Simulation summary

| crystal | symmetry | case | functional | remark | result | measured |
|---|---|---|---|---|---|---|
| CuV2O6 | P-1 | (011) surface | r2SCAN | - | surface energy 0.52 J/m² | - |
| ZrTe5 | Cmcm | - | r2SCAN | only rough, in a semimetal | ratio of the second-greatest to the greatest of the three principal plasma energies 0.89 | - |
| MgZr4N5 | I4/m | - | r2SCAN with the coupling to phonons | - | Sommerfeld coefficient γ in r2SCAN 6.98 mJ/(mol K²) | - |
| La3CuGeSe7 | P63 | - | r2SCAN+rVV10 | - | volume 25.5 Å³ per atom | volume 25.46 Å³/atom (diffraction) |
| Sm6BiO12 | R-3 | - | r2SCAN+rVV10 | 4f moments left out | largest atomic moment 0.16 μB; magnetisation 0.04 T; lead of parallel spins over the best other order 15 meV per magnetic atom | - |
| ScCoGe | Pnma | - | Meep, on r2SCAN | - | wire-grid extinction ratio at 365 nm 27.6 dB; wire-grid transmittance at 365 nm 65 % | - |
| Mn3Pd7 | C2/m | - | r2SCAN+rVV10 | - | magnetic moment 0.00 μB per atom | - |
| GdPt2O4 | I41/a | - | r2SCAN | the magnetic order is undecided | magnetic moment 0.00 μB per atom | - |
| Ca4CoNi2C5 | C2/m | (100) surface | r2SCAN+rVV10 | - | surface energy 1.19 J/m² | - |
| CuBC4N4 | P-43m | - | r2SCAN | - | volume 15.6 Å³ per atom | - |
| NaCd2InTe4 | I-42m | - | HSE06 | - | calculated band gap 1.68 eV | - |
| YRh3Si2 | Imma | - | r2SCAN | - | formation energy -1.13 eV per atom | - |
| RbBiS2 | R-3m | - | r2SCAN+rVV10 | - | shear modulus 25 GPa; Young's modulus 63 GPa | - |
| MgTiIn2 | P4/mmm | - | r2SCAN+rVV10 | - | bulk modulus 75 GPa | - |
| ScGaO3 | P63cm | - | an optimally tuned hybrid (PBE-based) | - | tuned share of exact exchange at short range 26.8 %; spread of the Wannier function that it's tuned on 1.09 Å² | - |
| Ta9O21(PO4) | I-4 | - | an independent-particle absorption spectrum (r2SCAN, shifted to HSE06's gap) | - | calculated height of the onset of absorption above the band gap 0.44 eV; birefringence at 589 nm 0.052; refractive index at 589 nm 2.09 | - |
| Ti(CO3)2 | P21/c | - | r2SCAN | - | magnetic moment 0.00 μB per atom | - |
| Ti8O13 | R-3 | - | HSE06, on the structure from r2SCANh | - | electronic permittivity in HSE06 12.75 | - |
| Ba2Ru7O18 | P-1 | - | r2SCAN | - | largest atomic moment 1.20 μB; magnetisation 0.00 T | - |
| HfO2 | Pbcn | - | HSE06, on the structure from r2SCAN+rVV10, of the electrons alone, at long wavelengths | - | refractive index in HSE06 2.031; birefringence in HSE06 0.064 | HfO2 (phase not stated): refractive index 2.08 (at 480 nm) |
| SrSnGeO5 | C2/c | - | r2SCAN+rVV10 | - | volume 13.4 Å³ per atom | - |
| Sc2MoO6 | P321 | - | r2SCANh | - | electronic permittivity 4.99; lowest optical vibration at Γ 34 cm⁻¹; highest vibration at Γ, with the longitudinal shift 836 cm⁻¹ | - |
| chalcopyrite ZnSiAs2 | - | temperature: 300, mass of: Zn, mass: 112.4 | Boltzmann equation in r2SCAN+rVV10, with Zn's mass set to 112.4 | - | share of the lattice thermal conductivity that is tunnelling between modes at 300 K by the Boltzmann equation in r2SCAN, with one element's mass changed 0.84 %; share of the heat-carrying phonons' scattering that is by four-phonon collisions at 300 K by the Boltzmann equation in r2SCAN, with one element's mass changed 8.6 %; free path beyond which half of the heat is carried at 300 K by the Boltzmann equation in r2SCAN, with one element's mass changed 304.2 nm; lattice thermal conductivity along a at 300 K by the Boltzmann equation in r2SCAN, with one element's mass changed 14.69 W/(m K); lattice thermal conductivity along b at 300 K by the Boltzmann equation in r2SCAN, with one element's mass changed 14.69 W/(m K); lattice thermal conductivity along c at 300 K by the Boltzmann equation in r2SCAN, with one element's mass changed 14.02 W/(m K) | - |
| CaMg5O6 | C2/m | temperature: 900, bands: hse06, carriers: electrons, doping: 19 | phonons at Γ and the response to a field (r2SCAN) | - | static permittivity, as AMSET was given it 12.4; polar phonon's effective energy 80 meV | - |